Calculations on a neutral P interstitial in ScAlPAs (space group Pmn21) (32-atom cell, from the pure elements) with PET-OMAD-S (machine-learned potential) yield an E_form of 0.82 eV.

Calculations on a vanadium-for-titanium substitution (site 2 of 2) in ordered Hf0.5Ti0.5N (space group P2/m, monoclinic) (sublattice concentration 1/6) with PBE yield a ΔE_sub of 1.46 eV.

Calculations on a (110) film of MgTiAgTl (about 10 Å thick, with Pb for the outermost Tl) with PBE yield a net spin moment of 0.05 μ_B/atom.

Calculations on a neutral zinc antisite on the calcium site (Zn(Ca)) in Ca2ZnN2 (space group I4/mmm, tetragonal) (supercell size: 25 atoms, reference: pure elements) with PBE (remark: doubtful: it includes the strain energy of another functional's geometry) yield an E_form of 2.85 eV.

With PBEsol, we obtain for magnesium phosphide (Mg3P2) (space group P-3m1, trigonal) a unit-cell parameter a of 4.137 Å, a unit-cell edge length c of 6.485 Å, a ρ of 2.330 g/cm3, a nearest-neighbor distance averaged over all atoms of 2.579 Å and a shortest interatomic distance of 2.518 Å. When Mg3P2 (anti-Mn2O3 type, Ia-3) is measured, the density is 2.06 g/cm³ (298 K).

Calculations on WMoSe4 (space group Cc) with PBE+D3(BJ) yield a unit-cell parameter a of 13.26 Å, a cell parameter along the b axis of 6.571 Å, a unit-cell edge length c of 5.691 Å, a ρ of 8.328 g/cm3, a nearest-neighbor distance averaged over all atoms of 2.531 Å and a cell angle beta (conventional cell) of 106.6 degrees.

With PBEsol, we obtain for W6Mo (space group C2/m, monoclinic) a unit-cell parameter a of 18.09 Å, a cell parameter along the b axis of 4.447 Å, a unit-cell edge length c of 2.736 Å, a ρ of 18.18 g/cm3, a nearest-neighbor distance averaged over all atoms of 2.724 Å and a cell angle beta (conventional cell) of 95.83 degrees.

With r2SCAN+D3(BJ), we obtain for a neutral zirconium vacancy (V(Zr)) (next to 6 Se) in Zr2Pt3S3Se7 (space group P3m1, trigonal) (cell size N_atoms = 45) an average outward breathing displacement of the defect's nearest neighbours of -0.049 Å and a maximum change in position of a host atom of 0.217 Å.

With PBE, we obtain for ordered In0.6Al0.4P0.6As0.4 (space group Cm, monoclinic) a hole effective mass (harmonic mean over directions) of 0.167 m_e.

Calculations on ordered Zr0.5Ti0.5O2 (space group P2_12_12, orthorhombic) with WC yield a theoretical minimum direct band gap of 2.671 eV. Experiment gives Zr0.5Ti0.5O2 (alloy, Pbcn) a band gap of 3.65 eV (diffuse reflectance at room temperature).

With PBE, we obtain for a lithium-for-zinc substitution (Li(Zn)) (site 4 of 8) in ordered ZnS0.875Se0.125 (space group P3m1, trigonal) (x_Li = 12.5%) a unit-cell parameter a of 3.850 Å, a unit-cell edge length c of 25.87 Å, a doped-site bond distance d_avg, averaged over the 4 nearest neighbours of 2.461 Å and a relative change in volume per atom of 0.587 %.

Calculations on Pb3Se2Te (space group I4/mmm, tetragonal) with PBEsol yield a volume of 30.2 Å^3/atom.

Calculations on a neutral Si-on-Ge antisite (site 1 of 6) in SnSi2Ge3 (space group P1) (24-atom cell, from the pure elements) with PBEsol (remark: doubtful) yield an E_form of 0.09 eV.

With PBE, we obtain for TaMo2SnSe3S5 (space group P3m1, trigonal) (remark: doubtful: it includes the strain energy of another functional's geometry) a ΔE_mix vs. P-6m2 TaMo2SnS8 and P-6m2 TaMo2SnSe8 of 8.467 meV per atom.

Calculations on the (110) face of zinc-blende gallium(III) phosphide (thickness t = 3.8 Å) with RPBE yield an EA of 3.58 eV. Measurements on it find an electron affinity of 3.74 eV ((110) face, photoemission ionisation energy less the band gap).

Calculations on a boron-for-carbon substitution (B(C)) in Si2CO6 (space group C2, monoclinic) (sublattice concentration 1/6) with PBEsol yield a total spin magnetic moment of the cell of 1 μ_B and a maximum local spin moment of 0.143 μ_B.

With r2SCAN, we obtain for PtHg2GaPb2 (space group R-3m, rhombohedral) a N(E) within ~0.2 eV of E_F of 0.360 states/eV per atom.

With r2SCAN+D4, we obtain for a neutral Cu interstitial in β-K2CO3 (space group C2/c) (36-atom cell) a total spin magnetic moment of the cell of 1 μ_B.

With PBE, we obtain for the (100) face of CaMg (space group Cmmm, orthorhombic) (thickness t = 3.9 Å) a surface energy σ of 0.59 J/m^2.

Calculations on the (010) face of ordered PtGe0.5Si0.5 (space group Pmc2_1, orthorhombic) (thickness t = 6.1 Å) with PBE yield a surface energy σ of 1.58 J/m^2.

Calculations on Si6ON7 (space group P1, triclinic) (pair in the close arrangement) with PBEsol (remark: doubtful: it includes the strain energy of another functional's geometry) yield a pair binding energy (negative = bound) of -1.730 eV.

With r2SCAN+rVV10, we obtain for an isolated sheet of ordered MoS1.5Te0.5 (space group P2_1/m, monoclinic) (thickness of 2 layers) a VBM depth below vacuum of 6.08 eV.

With rev-vdW-DF2, we obtain for an isolated sheet of α-arsenic (number of layers: 1) a conduction-band effective mass of 0.23 m_e.

Calculations on a (100) film of YMnAl (about 10 Å thick (on the ordered crystal's own axes), with As for the outermost Al) with r2SCAN yield a N(E) within ~0.2 eV of E_F of 0.634 states/eV per atom, a spin polarization around the Fermi energy of -9.38 % and a maximum local spin moment of 3.950 μ_B.

Calculations on a neutral Si vacancy in SnSiO4 (space group Cmmm) (under +2% of biaxial strain in the (001) plane ({001} on the underlying tetragonal axes), 24-atom cell) with LDA yield a total spin magnetic moment of the cell of 3.943 μ_B and a maximum local spin moment of 0.585 μ_B.

Calculations on Li2BaCaH6 (space group Fm-3m) with r2SCAN (remark: doubtful: the cell and its end members may not have kept one structure) yield a ΔE_mix vs. Pm-3m LiBaH3 and Pm-3m LiCaH3 of 27.69 meV per atom.

With PBE, we obtain for a neutral strontium vacancy (V(Sr)) in BaSr2P2O8 (space group R-3m, rhombohedral) (supercell size: 26 atoms, reference: pure elements) an E_form of 9.11 eV.

Calculations on a hafnium-for-zirconium substitution (Hf(Zr)) (site 2 of 2) in Zr3MoN4 (space group P-6m2, hexagonal) (sublattice concentration 1/12) with vdW-DF-C09 yield a N(E) within ~0.4 eV of E_F of 0.527 states/eV per atom.

Calculations on the (10-10) surface of wurtzite AlP (space group P63mc) (16.7 Å film) with PBE (remark: doubtful: it includes the strain energy of another functional's geometry) yield a surface energy σ of 0.79 J/m^2.

With HSE06@PBE, we obtain for the (100) face of CdHgZnTe3 (space group Imm2, orthorhombic) (thickness t = 4.5 Å) a theoretical band gap of 2.33 eV.

Calculations on the neutral oxygen interstitial (O(i)) in ordered BeSe0.75S0.25 (space group P-43m, cubic) (cell size N_atoms = 64) with r2SCAN yield a maximum change in position of a host atom of 0.650 Å.

Calculations on the (110) face of ordered W0.5Mo0.5Ge0.5Si1.5 (space group P4mm, tetragonal) (thickness t = 9.1 Å) with PBEsol yield a WF of 4.37 eV.